Q: What does vdW-DF-cx give for Pb4Sb2S5Te2 (R-3m, rhombohedral) (-2.4% [1-100] uniaxial strain)?
A: The energy relative to the unstrained structure is 3.156 meV per atom and the axial stress under uniaxial loading (tensile positive) is -1.491 GPa.

Q: What does hybrid DFT (HSE06) give for wurtzite aluminum arsenide (P6_3mc, hexagonal)?
A: The calculated energy band gap is 2.44 eV.
In the lab, AlAs (cubic, F-43m) shows a band gap of 2.16 eV (indirect).

Q: What does DFT (r2SCAN) give for Rb2TaNbO6 (P4/mmm, tetragonal) (remark: without LO-TO splitting)?
A: The ω_max(Γ) is 767 cm⁻¹.

Task: estimate the optB88-vdW result for RuAl2 (I4/mmm) (+0.5% biaxial strain in the (001) plane) (remark: without LO-TO splitting).
Answer: ω_max(Γ) 440 cm⁻¹

Task: estimate the DFT (r2SCAN) result for NbN (I41md) (-2.25% biaxial strain in the (001) plane).
Answer: wavenumber of the lowest-lying optical phonon at the Brillouin zone centre (negative if imaginary) 226.4 cm⁻¹

Q: What does PBE0@PBE give for Rb2GeSe3 (C2/m, monoclinic) (+3% (001) biaxial strain, out-of-plane dimension fixed)?
A: The calculated energy band gap is 3.21 eV.

Task: estimate the DFT (r2SCAN) result for NaSb (F-43m, cubic).
Answer: average volume per atom 41.9 Å³/atom
In the lab, NaSb (P21/c) shows a volume of 29.80 Å³/atom (diffraction).

Q: What does DFT-PBE give for MgZn2S2Se (P3m1, trigonal) (ε_biax = +1.5% in the (0001) plane)?
A: The out-of-plane strain normal to (0001) is -0.955 %.